| Crystal | Symmetry | measured | Method | Result |
|---|---|---|---|---|
| monoclinic copper difluoride | P21/c | ordered moment 0.75 μB (for Cu, at 1.9 K, by neutron diffraction, on a powder) | DFT-HSE06 | maximum magnitude of the atomic-sphere moment μ(Cu) 0.82 Bohr magnetons |
| calcium scandium oxide | Cmcm | - | DFT-r2SCAN | a-axis electron effective mass 0.57 m_e; electron effective mass along b 0.96 m_e; effective electron mass in the c direction 1.9 m_e |